orthorhombic nickel germanide in Pnma / GGA-PBE / volume per atom: 13.7 Å3/atom [measured: volume 13.40 Å³/atom (diffraction)]
GeSi₃ in Imm2, +1% equibiaxial strain in (010) / GGA-PBEsol / volume per atom: 21.1 Å3/atom
AlMn₂W in Fm3̄m / r2SCAN meta-GGA (remark: doubtful) / volume per atom: 14.2 Å3/atom
Ga₂BP₃ in P3m1 / SCAN / volume per atom: 17.2 Å3/atom
RuGe in Pm3̄m / PET-OMat-S (machine-learned potential) / volume per atom: 14.0 Å3/atom
In3Ga2As5 in I-4m2, -0.5% biaxial strain in the (100) plane / GFN1-xTB (tight binding) / volume per atom: 25.6 Å3/atom
TiGe in F4̄3m / r2SCAN meta-GGA / volume per atom: 24.7 Å3/atom
Zn3InGaO6 in R3m, at 12 GPa / GGA-PBEsol / volume per atom: 11.1 Å3/atom